Calculated properties

tetragonal Cu₄SiO₆ (I4̄2d, tetragonal); r²SCAN+U; formation energy from the elements -1.37 eV per atom
rhombohedral AuAlSi₂ (R3̄m, rhombohedral); r2SCAN; formation energy from the elements -0.10 eV per atom
tetragonal KCuFe₂Se₄·H₂O (P4₁, tetragonal); r2SCAN; volume 21.1 Å³ per atom
Na2NiIn2O5 (R3m); r²SCAN+U; bulk modulus B 114 GPa
Nb3Mo2C (P4/nmm), no spin; r2SCAN; volume 15.1 Å³ per atom
CoGaAl2 (P63/mmc); r2SCAN; calculated density 5.49 g/cm³; crystal binding energy relative to isolated atoms 3.98 eV per atom; N(E_F) 0.191 per eV per atom
rhombohedral Fe₂CoRhAl₄ (R3̄m, rhombohedral); PBEsol; total magnetic moment per atom 0.00 μB/atom
orthorhombic ordered W₀.₅Mo₀.₅N₂ (Pmmn, orthorhombic); r²SCAN+rVV10; formation energy from the elements -0.47 eV per atom
HfPdAuAl (P42/mmc), no spin; r2SCAN; bulk modulus B 164 GPa
rutile VO2 (P42/mnm); r²SCAN+U; volume 9.9 Å³ per atom; vs observed: volume = 9.77 Å³/atom (diffraction)
monoclinic SrSb₂ (P2₁/m, monoclinic); r²SCAN+rVV10; volume 31.9 Å³ per atom
trigonal Be₃Al₂C₃ (P3m1, trigonal); r2SCAN; volume 8.8 Å³ per atom
tetragonal ScHf₂B₂ (P4/mbm, tetragonal); r2SCAN; bulk modulus B 152 GPa
triclinic Li₂Mn(CO₃)₂(O₂) (P1̄, triclinic); r²SCAN+U; calculated minimum direct band gap 1.32 eV
trigonal Ni₂InSb₃ (P3, trigonal); r²SCAN+rVV10; volume 22.8 Å³ per atom
Ti2N2S (P63/mmc); r2SCAN; bulk modulus B 182 GPa
orthorhombic SrW₅Si₃ (Imma, orthorhombic); r2SCAN; calculated density 11.24 g/cm³; formation energy with respect to competing phases 81 meV atom⁻¹; crystal binding energy relative to isolated atoms 6.33 eV per atom; N(E_F) 0.45 per eV per atom
monoclinic BaBiAs₂ (C2/m, monoclinic); r2SCAN; formation energy from the elements -0.70 eV per atom
MgAgSb (F-43m); r²SCAN+rVV10; calculated density 6.19 g/cm³; crystal binding energy relative to isolated atoms 2.85 eV per atom; N(E_F) 0.122 per eV per atom
orthorhombic indium metal (Cmce, orthorhombic); r2SCAN; calculated density 6.60 g/cm³; crystal binding energy relative to isolated atoms 2.42 eV per atom; N(E_F) 0.219 per eV per atom; vs observed: In (I4/mmm): cohesive energy = 58 kcal/mol (298 K); In (tetragonal, I4/mmm): density = 7.29 g/cm³ (calculated from X-ray cell)
cubic Al₃P₃N₈ (P4₃32, cubic); HSE06; HSE06 Young's modulus 621 GPa; G 265.8 GPa; modulus of volume elasticity 312 GPa
monoclinic CuGa₂VN₄ (Pc, monoclinic); r2SCAN; calculated density 5.77 g/cm³; formation energy with respect to competing phases 97 meV atom⁻¹; crystal binding energy relative to isolated atoms 4.75 eV per atom
orthorhombic Al₂Ge₃N₄ (Cmc2₁, orthorhombic); r2SCAN; volume 13.2 Å³ per atom
orthorhombic Cr₂FeP₃ (Pnma, orthorhombic); r2SCAN; formation energy from the elements -0.47 eV per atom
triclinic Fe₉(OH)₂₇·5H₂O (P1, triclinic); r²SCAN+U (remark: the magnetic order is undecided); total magnetic moment per atom 0.06 μB/atom
trigonal MgHf₃Mo (P3, trigonal); r2SCAN; formation energy from the elements -0.02 eV per atom
MnN (P63mc); r2SCAN; formation energy from the elements -0.41 eV per atom
orthorhombic MnFeAl₂ (Pmmm, orthorhombic); r2SCAN; bulk modulus B 115 GPa
CuZnNiO3 (P21/c); r²SCAN+U; calculated density 6.46 g/cm³; formation energy with respect to competing phases 87 meV atom⁻¹
cubic W₃Mo₄Mn (Im3̄m, cubic); r2SCAN; calculated density 13.29 g/cm³; formation energy with respect to competing phases 51 meV atom⁻¹; crystal binding energy relative to isolated atoms 6.16 eV per atom; N(E_F) 0.51 per eV per atom
tetragonal copper(II) oxide (P4₂/m, tetragonal); r2SCAN; volume 10.0 Å³ per atom; vs observed: CuO (C2/c): volume = 10.11 Å³/atom (diffraction)
Mg2WSe4 (Cm); r²SCAN+rVV10; calculated minimum direct band gap 1.53 eV